Calculated properties

formula & space group & case & functional & remark & result & measured \\
\hline
Bi12TiO20 & I23 & - & r2SCAN+rVV10 & - & bulk elastic modulus 68 GPa & - \\
SmCrO3 & Pnma & - & PBE & - & lattice parameter a 5.577 Å; b lattice parameter 7.677 Å; unit-cell edge length c 5.362 Å & a = 5.501, b = 7.645, c = 5.368 Å (polycrystal, 295 K, powder X-ray diffraction, on the paper's own axes) \\
rutile magnesium difluoride & P42/mnm & - & LDA & - & formation energy -3.8 eV per atom & formation enthalpy -1120 kJ/mol, or -3.87 eV/atom (298 K) \\
K4Si23 clathrate & - & - & revPBE & - & lattice parameter a 10.403 Å & a = 10.3 Å (diffraction) \\
tetragonal sodium tetrathioantimonate & - & - & PBE & without LO-TO splitting & highest phonon wavenumber at q = 0 (without LO–TO splitting) 373 1/cm & - \\
Na2SO3 & P-3 & - & r2SCAN0 & - & lattice parameter a 5.416 Å; unit-cell edge length c 6.021 Å & a = 5.451, c = 6.152 Å (hexagonal) \\
rhombohedral BiFeO3 & R3c & - & AM05 & - & C33 134 GPa; C44 32.7 GPa; C66 43.0 GPa & C44 40 GPa (by acoustic pump-probe spectroscopy, on a single crystal) \\
ilmenite NaBiO3 & R-3 & - & HSEsol & - & lattice parameter a 5.522 Å; unit-cell edge length c 15.886 Å & a = 5.56, c = 16.02 Å (diffraction) \\
corundum-type V2O3 & R-3c & - & rVV10 & in its own antiferromagnetic order & magnetic moment 0.0 μ_B/atom & - \\
alpha-magnesium metal & - & - & OFR2 & - & modulus of elasticity in shear (isotropic) 22.4 GPa; aggregate Young's modulus 57.0 GPa; isotropic Poisson ratio ν 0.270; C11 72.6 GPa; C12 32.3 GPa; C13 21.3 GPa & shear modulus 16.2 GPa (polycrystal, drawn, annealed), Young's modulus 44 GPa (hcp, 293 K), Poisson's ratio 0.28 (hcp, 298 K), C11 59 GPa (hexagonal, single crystal, 298 K, adiabatic), C12 26.2 GPa (experimental value quoted from the AIP Handbook), C13 20.8 GPa (single crystal) \\
Cu & Fm-3m & - & PBE & - & bulk elastic modulus 141 GPa & bulk modulus 140 GPa (cold-drawn) \\
antifluorite disodium selenide & - & - & optB86b-vdW & - & average volume per atom 26 A^3/atom & volume 26.31 Å³/atom (diffraction) \\
AgAsSe2 & R-3m & structure from r2SCAN relaxation & B3LYP & - & calculated direct gap E_g^dir 1.55 eV & AgAsSe2 (rocksalt (B1), Fm-3m): band gap 0.9 eV \\
nickel(II) chromite & Fd-3m & - & HSE06 & - & modulus of elasticity in shear (isotropic) 67.9 GPa; aggregate Young's modulus 183 GPa; isotropic Poisson ratio ν 0.346; C11 260 GPa; C12 168 GPa; C13 168 GPa & C11 252 GPa (spinel), C12 140 GPa (spinel) \\
braunite (Mn7SiO12) & - & - & vdW-DF-cx & - & formation energy -1.9 eV per atom & formation enthalpy -4260 kJ/mol (braunite, 298.15 K) \\
alpha-SnS & Pnma & - & BLYP & - & calculated direct gap E_g^dir 1.70 eV & smallest direct gap 1.29 eV (orthorhombic layered Pmcn, 300 K, polarised photoluminescence) \\
LaPt & Cmcm & - & revTPSS & - & lattice parameter a 3.944 Å; b lattice parameter 11.003 Å; unit-cell edge length c 4.552 Å & a = 3.974, b = 11.037, c = 4.558 Å (on the paper's own axes) \\
RuO2 & P42/mnm & - & revTPSS & the same as without the splitting, since it is a metal in revTPSS & highest zone-center phonon frequency with LO-TO splitting 704 1/cm & - \\
CeRhIn5 & P4/mmm & - & revPBE+D3 & - & lattice parameter a 4.632 Å; unit-cell edge length c 7.456 Å & a = 4.652, c = 7.544 Å (single crystal, single-crystal X-ray diffraction) \\
K2Au2SnS4 & P-1 & - & vdW-DF-cx & - & formation energy -0.7 eV per atom & - \\
chalcopyrite silver gallium diselenide & - & - & PBE0 & - & lattice parameter a 6.026 Å; unit-cell edge length c 11.046 Å & a = 5.98 Å (chalcopyrite, 300 K) \\
Pd2Al & Pnma & - & MACE-MPA-0 (a learned potential that was trained on PBE), at its own relaxed structure and not DFT's & - & average volume per atom 15 A^3/atom & - \\
rock-salt rubidium chloride & - & - & vdW-DF2 & - & C33 42.8 GPa; C44 4.7 GPa; C66 4.7 GPa & C44 4.78 GPa (300 K) \\
brucite magnesium dihydroxide & - & - & r2SCAN0 & - & calculated direct gap E_g^dir 7.62 eV & - \\
B1 lead(II) selenide & - & - & r2SCAN & - & calculated direct gap E_g^dir 0.67 eV & smallest direct gap 0.29 eV (rocksalt, 300 K, direct) \\
Na3MoO4Cl & P4/nmm & - & HSE06 & - & calculated direct gap E_g^dir 6.07 eV & - \\
Pb7Bi4Se13 & C2/m & - & PBE & - & formation energy -0.5 eV per atom & - \\
AlB2-type TiB2 & P6/mmm & - & MS2 & - & lattice parameter a 3.011 Å; unit-cell edge length c 3.234 Å & a = 3.03 Å \\
nickel subsulphide & R32 & - & BEEF-vdW & - & formation energy -0.3 eV per atom & formation enthalpy -216 kJ/mol (298.15 K, high-temperature oxide-melt solution calorimetry) \\
KInSe2 & C2/c & - & PBEsol & - & formation energy -0.9 eV per atom & - \\
EuCdGeS4 & Ama2 & - & r2SCAN & - & lattice parameter a 10.213 Å; b lattice parameter 10.138 Å; unit-cell edge length c 6.480 Å & - \\
Re3B & Cmcm & - & vdW-DF2 & - & formation energy -0.1 eV per atom & - \\